DFT results

B2 TiRu, +0.5% isotropic strain within the (001) plane | DFT (PBEsol) (remark: without LO-TO splitting) | highest-frequency Γ mode without LO–TO splitting: 226 cm-1
zinc-blende CdSe (F-43m) | DFT (PBEsol) (remark: without LO-TO splitting) | highest-frequency Γ mode without LO–TO splitting: 168 cm-1; vs measured: zone-centre TO phonon = 169 cm⁻¹ (zincblende, 300 K)
scheelite-type NaO₄I (I4₁/a) | DFT (PBEsol) (remark: without LO-TO splitting) | highest-frequency Γ mode without LO–TO splitting: 817 cm-1; vs measured: highest zone-centre phonon = 847.3 cm⁻¹ (powder, 293 K, Raman)
alpha-MgH2 (P42/mnm) | PET-OMAD-S (machine-learned potential) (remark: without LO-TO splitting) | highest-frequency Γ mode without LO–TO splitting: 1493 cm-1
B2 CoGa (Pm-3m), on the lattice of CoAl | RPBE (remark: without LO-TO splitting) | highest-frequency Γ mode without LO–TO splitting: 240 cm-1
C (Fd3̄m), under 3 GPa | PET-OMAD-S (machine-learned potential) (remark: without LO-TO splitting) | highest-frequency Γ mode without LO–TO splitting: 1281 cm-1; vs measured: C (diamond, Fd-3m) at ambient pressure: highest zone-centre phonon = 1332.3 cm⁻¹ (triply degenerate, only first-order mode, Raman)
NbRuCo2 (P4/mmm) | DFT (PBEsol) (remark: without LO-TO splitting) | highest-frequency Γ mode without LO–TO splitting: 240 cm-1
AlB2-type MgB2 (P6/mmm), -2.4% biaxial strain in the (11-20) plane, other dimensions held | DFT (r2SCAN) (remark: without LO-TO splitting) | highest-frequency Γ mode without LO–TO splitting: 733 cm-1
LaIn₃ (Pm3̄m) | DFT (PBEsol) (remark: without LO-TO splitting) | highest-frequency Γ mode without LO–TO splitting: 145 cm-1
HgF₂ (Fm3̄m) | DFT (PBEsol) (remark: without LO-TO splitting) | highest-frequency Γ mode without LO–TO splitting: 231 cm-1
NaFeAs (P4/nmm) | DFT (PBEsol) (remark: without LO-TO splitting) | highest-frequency Γ mode without LO–TO splitting: 313 cm-1; vs measured: highest zone-centre phonon = 281 cm⁻¹ (single crystal, polarised Raman scattering)
MoAg₂ (Immm) | DFT (PBEsol) (remark: without LO-TO splitting) | highest-frequency Γ mode without LO–TO splitting: 181 cm-1
zincblende GaAs | vdW-DF-cx (remark: without LO-TO splitting) | highest-frequency Γ mode without LO–TO splitting: 262 cm-1; vs measured: highest zone-centre phonon = 268.2 cm⁻¹ (far-infrared ellipsometry)
HfZrCN (P4/mmm) | DFT (PBE) (remark: without LO-TO splitting) | highest-frequency Γ mode without LO–TO splitting: 537 cm-1
β-Sn (I41/amd), +0.8% biaxial strain in the (001) plane | DFT (r2SCAN) (remark: without LO-TO splitting) | highest-frequency Γ mode without LO–TO splitting: 122 cm-1; vs measured: unstrained Sn (β-Sn, I41/amd): highest zone-centre phonon = 132.5 cm⁻¹ (Γ5 mode, neutron scattering)
half-Heusler MgCuBi (F-43m) | PET-OMAD-S (machine-learned potential) (remark: without LO-TO splitting) | highest-frequency Γ mode without LO–TO splitting: 193 cm-1